First-principles data

Within r²SCAN+D4, thiospinel ZnCr$_2$S$_4$ (remark: without LO-TO splitting) is found to have a highest-frequency Γ mode without LO–TO splitting of 393 cm^-1.
cubic LiH in Fm-3m was studied in AM05 (remark: without LO-TO splitting), where its highest-frequency Γ mode without LO–TO splitting equals 611 cm^-1. When LiH (Fm-3m) is measured, the highest zone-centre phonon is 592.4 cm⁻¹.
NaCl-type LaS was studied in rVV10 (remark: without LO-TO splitting), where its highest-frequency Γ mode without LO–TO splitting equals 251 cm^-1.
Within vdW-DF2, Cs2SO4 in Pnma (remark: without LO-TO splitting) is found to have a highest-frequency Γ mode without LO–TO splitting of 1014 cm^-1.
fluorite CdF$_2$ was studied in vdW-DF-cx (remark: without LO-TO splitting), where its highest-frequency Γ mode without LO–TO splitting equals 304 cm^-1. In experiments on it, the highest zone-centre phonon is 315 cm⁻¹ (300 K, Raman scattering).
LiNiPO4 in Pnma was studied in AM05 (remark: without LO-TO splitting), where its highest-frequency Γ mode without LO–TO splitting equals 1084 cm^-1.
Within r²SCAN+D4, zinc-blende MnS (remark: without LO-TO splitting) is found to have a highest-frequency Γ mode without LO–TO splitting of 292 cm^-1. Experiment gives MnS (rock salt, Fm-3m) a highest zone-centre phonon of 185 cm⁻¹ (infrared reflectance).
γ-CuBr was studied in r²SCANh (remark: without LO-TO splitting), where its highest-frequency Γ mode without LO–TO splitting equals 133 cm^-1. As measured, CuBr (F-43m) has a highest zone-centre phonon of 138 cm⁻¹ (single crystal, 80 K, Raman).
Ag2MoO4 in Fd-3m was studied in r²SCAN0 (remark: without LO-TO splitting), where its highest-frequency Γ mode without LO–TO splitting equals 937 cm^-1. When Ag2MoO4 (Fd-3m) is measured, the highest zone-centre phonon is 872 cm⁻¹ (powder, 295 K, micro-Raman).
trigonal PtSe$_2$ in P-3m1 was studied in HSEsol (remark: without LO-TO splitting), where its highest-frequency Γ mode without LO–TO splitting equals 245 cm^-1.
wolframite-type MnWO4 was studied in BEEF-vdW (remark: without LO-TO splitting), where its highest-frequency Γ mode without LO–TO splitting equals 815 cm^-1. When it is measured, the highest zone-centre phonon is 885 cm⁻¹ (Raman and IR spectroscopy).
cubic SrTiO$_3$ in Pm-3m was studied in r²SCAN+rVV10 (remark: without LO-TO splitting), where its highest-frequency Γ mode without LO–TO splitting equals 545 cm^-1. Experiment gives it a highest zone-centre phonon of 544 cm⁻¹ (cubic perovskite, single crystal, 300 K, infrared ellipsometry).
sanmartinite (ZnWO$_4$) was studied in revPBE (remark: without LO-TO splitting), where its highest-frequency Γ mode without LO–TO splitting equals 852 cm^-1. Measurements on ZnWO4 (P2/c) find a highest zone-centre phonon of 908 cm⁻¹ (wolframite, monoclinic, powder, 300 K, Raman scattering).
Within HSE06, t-Na$_3$SbS$_4$ (remark: without LO-TO splitting) is found to have a highest-frequency Γ mode without LO–TO splitting of 402 cm^-1.
cubic InTe in Fm-3m was studied in AM05 (remark: without LO-TO splitting), where its highest-frequency Γ mode without LO–TO splitting equals 87 cm^-1.
rock-salt SrSe was studied in HSE06+D3 (remark: without LO-TO splitting), where its highest-frequency Γ mode without LO–TO splitting equals 149 cm^-1. As measured, it has a zone-centre TO phonon of 141 cm⁻¹.